Calculated properties

1. PbBrF in P4/nmm: revPBE+D3 volume 22 Å³ per atom; vs observed: volume = 22.10 Å³/atom (diffraction)
2. Na2Ti6O13 in C2/m: AM05 volume 12 Å³ per atom; vs observed: volume = 12.20 Å³/atom (diffraction)
3. AuCd-type MoPt: PBEsol volume 15 Å³ per atom
4. chalcopyrite AgGaSe2: BEEF-vdW volume 27 Å³ per atom; vs observed: volume = 24.26 Å³/atom (diffraction)
5. karrooite (MgTi2O5) in Cmcm, #63: r²SCAN+D3 volume 11 Å³ per atom; vs observed: volume = 11.37 Å³/atom (diffraction)
6. ErPdBi in F-43m: r²SCAN+D3 volume 24 Å³ per atom
7. Cr3B4 in Immm, #71: MS2 volume 8 Å³ per atom; vs observed: volume = 8.20 Å³/atom (diffraction)
8. AuTeI in P21/c, #14: LDA volume 31 Å³ per atom; vs observed: volume = 32.36 Å³/atom (diffraction)